DFT results

Task: estimate the HSE06 hybrid DFT result for Li2CrMoS4 (P2/m).
Answer: theoretical band gap 1.8 eV

Task: estimate the r²SCAN+D4 result for P4S16 (P-1).
Answer: theoretical band gap 2.5 eV

Task: estimate the HSE06 hybrid DFT result for CdAs2Te4 (R-3m).
Answer: theoretical band gap 0.7 eV

Q: What does HSEsol give for ordered LiIn0.5Ga0.5Te2 (I-4)?
A: The theoretical band gap is 2.5 eV.

Task: estimate the r2SCAN meta-GGA result for LaPaOF5 (Amm2).
Answer: theoretical band gap 0.7 eV

Task: estimate the HSE06 hybrid DFT result for alpha-Cs3Sb2Cl9 (P-3m1).
Answer: theoretical band gap 3.0 eV
When it is measured, the optical gap is 2.86 eV (295 K, UV-vis absorption).

Q: What does DD-r²SCANH give for rorisite (CaClF) (P4/nmm)?
A: The theoretical band gap is 9.2 eV.

Task: estimate the DFT (PBE) result for KNO3 (P4bm).
Answer: theoretical band gap 3.2 eV